Computed values

Within PBEsol, orthorhombic In₂O₃ (space group Pnnm) is found to have an atomic volume of 17.7 Å³ per atom. Measurements on In2O3 (R-3c) find a volume of 12.61 Å³/atom (diffraction).

Within r²SCAN, monoclinic YLa₃O₆ (space group Cm) is found to have an atomic volume of 15.7 Å³ per atom.

Within r²SCAN, 3C-SiC (space group F-43m) (+1% biaxial strain in the (111) plane, other dimensions held) is found to have a lowest optical-branch frequency at the BZ center (negative for an imaginary mode) of 776.2 cm⁻¹.

bismuthinite (Bi₂S₃) (space group Pnma) was studied in rVV10, where its atomic volume equals 26.0 Å³ per atom. Experimentally, it has a volume of 25.36 Å³/atom (diffraction).